First-principles data

Measurements on unstrained Ba2O4Sn (I4/mmm) find a volume of 16.17 Å³/atom (diffraction). With PET-OMat-S (machine-learned potential), we obtain for Ruddlesden-Popper Ba2O4Sn (-1.6% biaxial strain in the (001) plane) a V/N of 16.8 A^3/atom.
Calculations on FH2K2Rb (I4/mmm) with HSE06 hybrid DFT yield a formation energy of -1.06 eV atom⁻¹.
With LC-ωPBE, we obtain for ScTl2InCl6 (R3) (-3% uniaxial strain along [1-100]) a calculated direct gap E_g,dir of 8.477 eV.
Calculations on MoS8Sn2Te (P3m1) with rVV10 yield a V/N of 22.4 A^3/atom.
Calculations on BaY3 (P4/mmm) with BEEF-vdW yield a formation energy of 0.16 eV atom⁻¹.
With OFR2, we obtain for L12 Ag3In a N(E) within ~0.2 eV of E_F of 0.296 states/eV per atom and an average v_F of 12.28 10⁵ m/s.
Calculations on GeSc2Si3 (R-3m) with HISS yield a calculated electronic band gap of 0.00 eV.
Calculations on Al6CuSi2 (P-62m) with r2SCAN meta-GGA yield a mass per unit volume of 3.348 g cm⁻³, an average nearest-neighbor distance of 2.518 Å, an a of 6.572 Å, a c-axis length of 3.734 Å and a ⟨d_NN⟩ (Cu site, 9-fold coordination) of 2.511 Å.
With r2SCAN meta-GGA, we obtain for CaLi2Rb2Se4Zn (C222) a lowest zone-centre optic mode frequency (negative when imaginary) of 45.09 cm-1, an ε_∞ (isotropic average) of 4.022 and a directionally averaged long-wavelength refractive index of 2.006.
With TPSSh, we obtain for orthorhombic CuGeO3 (-1.5% uniaxial strain along [010]) (remark: not the ground state) a maximum local spin moment of 0.701 Bohr magnetons.
Calculations on GeS2 (P3121) (+1.5% biaxial strain in the (0001) plane, other dimensions held) with HISS yield a calculated direct gap E_g,dir of 3.655 eV, an E_strained − E_unstrained of 2.187 meV/atom and a ⟨σ_∥⟩ (tension positive) of 0.995 GPa.
With PET-MAD-S 1.6 (machine-learned potential), we obtain for Ga2BP3 (Imm2) a Debye temperature from elastic constants of 544.6 K.
With r2SCAN+SOC, we obtain for C7Ge4Si (P3m1) a V/N of 11.3 A^3/atom.
Calculations on GeNiSi (Pmn21) (on the lattice of PtSiGe) with r2SCAN meta-GGA (remark: without LO-TO splitting) yield a highest phonon wavenumber at q = 0 (without LO–TO splitting) of 302 cm-1.
Calculations on Fr2MoCuI6 (Fm-3m) (at 1 GPa) with PBEsol+SOC (remark: not the ground state) yield a calculated electronic band gap of 0.00 eV.
Calculations on CoS (P4/nmm) with HSE06+D3(BJ) (remark: doubtful: it relaxed to a cell whose proportions differ from the given one's by over 8%) yield a magnetic moment of 0.37 Bohr magnetons per atom.
Calculations on Ca2Mg3Pd2 (C2/m) (+2% biaxial strain in the (001) plane) with HISS yield a calculated electronic band gap of 0.00 eV.
Calculations on Al2Ti (P6/mmm) with rSCAN yield a N(E) within ~0.2 eV of E_F of 0.865 states/eV per atom and an average v_F of 2.925 10⁵ m/s.
With PET-OMAD-S (machine-learned potential), we obtain for LaRhSi3 (I4mm) (remark: without LO-TO splitting) a highest phonon wavenumber at q = 0 (without LO–TO splitting) of 359 cm-1.
With WC, we obtain for MgLaPdSi2 (I-4m2) a N(E) within ~0.2 eV of E_F of 0.260 states/eV per atom.
With GFN1-xTB (tight binding), we obtain for Al2GaP3 (P3m1) (at 0.5 GPa) a V/N of 21.6 A^3/atom.
Calculations on Ba4Cd (P-1) with DFT (PBEsol) yield a V/N of 48.7 A^3/atom.
With HSE06 hybrid DFT, we obtain for BeLi2Sb2Zn (P-4m2) a calculated direct gap E_g,dir of 1.345 eV.
Calculations on Nb4InGeN2 (P-6m2) with r2SCAN meta-GGA yield a mass per unit volume of 8.190 g cm⁻³, an average nearest-neighbor distance of 2.346 Å, an a of 3.229 Å, a c-axis length of 13.19 Å and a ⟨d_NN⟩ (Nb site, 3-fold coordination) of 2.176 Å.